Pt2Si (space group I4/mmm), -0.5% biaxial strain in the (001) plane
functional: PBE
remark: without LO-TO splitting
highest-frequency Γ mode without LO–TO splitting: 335 cm-1

GeSnPCl (space group No. 160)
functional: PET-OMat-S (machine-learned potential)
remark: doubtful: it relaxed to a cell whose proportions differ from the given one's by over 8%; without LO-TO splitting
highest-frequency Γ mode without LO–TO splitting: 254 cm-1

Ta5TiC6 (space group C2/m)
functional: SevenNet-0 (machine-learned potential)
remark: without LO-TO splitting
highest-frequency Γ mode without LO–TO splitting: 624 cm-1

SrSnSe2 (space group No. 166)
functional: PET-OMat-S (machine-learned potential)
remark: without LO-TO splitting
highest-frequency Γ mode without LO–TO splitting: 143 cm-1

Cs2Pt3S2Se2 (space group No. 42), -1.5% uniaxial strain along [100]
functional: PBEsol
remark: without LO-TO splitting
highest-frequency Γ mode without LO–TO splitting: 348 cm-1

Ag2HgSiTe4 (space group I-42m)
functional: MACE-MPA-0+D3(BJ) (machine-learned potential)
remark: without LO-TO splitting
highest-frequency Γ mode without LO–TO splitting: 318 cm-1

MgAl2S2Se2 (space group No. 166)
functional: MACE-MPA-0+D3(BJ) (machine-learned potential)
remark: without LO-TO splitting
highest-frequency Γ mode without LO–TO splitting: 566 cm-1

KLaZr2O6 (space group No. 38)
functional: MACE-MPA-0 (machine-learned potential)
remark: without LO-TO splitting
highest-frequency Γ mode without LO–TO splitting: 753 cm-1

Co3Pd5Ni2 (space group No. 156)
functional: SevenNet-l3i5 (machine-learned potential)
remark: without LO-TO splitting
highest-frequency Γ mode without LO–TO splitting: 334 cm-1

FeCoPdNi (space group No. 47)
functional: PET-OMat-S (machine-learned potential)
remark: without LO-TO splitting
highest-frequency Γ mode without LO–TO splitting: 255 cm-1

zinc-blende HgSe (space group F-43m), +1.5% biaxial strain in the (001) plane
functional: r2SCAN
remark: without LO-TO splitting
highest-frequency Γ mode without LO–TO splitting: 116 cm-1
observed: unstrained HgSe (F-43m): highest zone-centre phonon 133 cm⁻¹ (90 K, Raman scattering)

BiTeI (bismuth telluride iodide), 2D sheet
functional: PBEsol
remark: without LO-TO splitting
highest-frequency Γ mode without LO–TO splitting: 155 cm-1